{"formula": "ZrHf2CN2", "sg": "P3m1", "case": "+1.5% uniaxial strain along [11-20]", "xc": "r2SCAN meta-GGA", "lowest optical-branch frequency at the BZ center (negative for an imaginary mode) [1/cm]": 94.06}
{"formula": "ordered In0.2Al0.8P0.6As0.4", "sg": "Imm2", "case": "-3.6% biaxial strain in the (001) plane", "xc": "GFN1-xTB (tight binding)", "V/N [A^3/atom]": 22}
{"formula": "Al2RuZr", "sg": "F-43m", "xc": "GGA-PBEsol", "calculated direct band gap [eV]": 0.298}
{"formula": "ordered Hf0.5Ti0.5Ir2Zn", "sg": "P4/mmm", "xc": "r2SCAN meta-GGA", "cell length a [Å]": 4.362, "lattice parameter c [Å]": 6.191, "D_calc [g/cm3]": 15.87, "average nearest-neighbor distance [Å]": 2.658}
{"formula": "Ni4SiGe", "sg": "Imma", "xc": "r2SCAN meta-GGA", "ΔE_f [eV per atom]": -0.3}
{"formula": "YMg5", "sg": "P4/mmm", "xc": "BEEF-vdW", "near-Fermi-level density of states (DOS, window half-width ≈ 0.2 eV) [states/eV per atom]": 0.607}
{"formula": "YCaS2", "sg": "P4/mmm", "xc": "r2SCAN meta-GGA", "near-Fermi-level density of states (DOS, window half-width ≈ 0.2 eV) [states/eV per atom]": 0.280, "⟨v_F⟩ [10⁵ m/s]": 8.088, "polycrystalline shear modulus in the Voigt-Reuss-Hill approximation [GPa]": 53.38, "polycrystalline Young's modulus (Hill) [GPa]": 131.2, "elastic modulus C11 [GPa]": 145.4, "elastic modulus C12 [GPa]": 73.93}
{"formula": "LiLuSTe", "sg": "R-3m", "xc": "r2SCAN meta-GGA", "V/N [A^3/atom]": 24}
{"formula": "GaAl2Lu2N5", "sg": "R-3m", "case": "-3.6% uniaxial strain along [1-100]", "xc": "PET-OMAD-S (machine-learned potential)", "V/N [A^3/atom]": 10}
{"formula": "PdRhTa2", "sg": "P4/mmm", "xc": "HSE06 hybrid DFT", "remark": "without LO-TO splitting", "maximum zone-center phonon frequency (no LO-TO splitting) [1/cm]": 201}
{"formula": "2H-MoTe2", "case": "-2% biaxial strain in the (0001) plane", "xc": "r2SCAN+rVV10", "V/N [A^3/atom]": 25, "lab value": "unstrained MoTe2 (P63/mmc): volume 24.96 Å³/atom (diffraction)"}
{"formula": "Nb3Te2", "sg": "I4/mmm", "case": "+2% biaxial strain in the (001) plane, other dimensions held", "xc": "r2SCAN+D3(BJ)", "calculated E_g [eV]": 0.0}
{"formula": "spinel Ga2ZnO4", "sg": "Fd-3m", "case": "-1.5% uniaxial strain along [111], other dimensions held", "xc": "r2SCAN+D3(BJ)-ATM", "lowest optical-branch frequency at the BZ center (negative for an imaginary mode) [1/cm]": 132.5, "mean clamped-ion dielectric constant": 3.808, "directionally averaged long-wavelength refractive index": 1.952, "Δn (n_e − n_o)": -0.011, "lab value": "unstrained Ga2ZnO4 (Fd-3m): electronic permittivity 3.78 (single crystal, infrared ellipsometry); unstrained Ga2ZnO4 (spinel, Fd-3m): refractive index 1.936 (single crystal, at 800 nm, ellipsometry)"}
{"formula": "SrPtAl2", "sg": "R3m", "xc": "MS2", "ΔE_f [eV per atom]": -0.7}
{"formula": "AlCu2BSe4", "sg": "I-4", "xc": "GGA-PBEsol", "directionally averaged long-wavelength refractive index": 3.020}
{"formula": "Bi2Ba5OSe", "sg": "P4/mmm", "xc": "r2SCAN meta-GGA", "effective mass of electrons [m₀]": 0.25}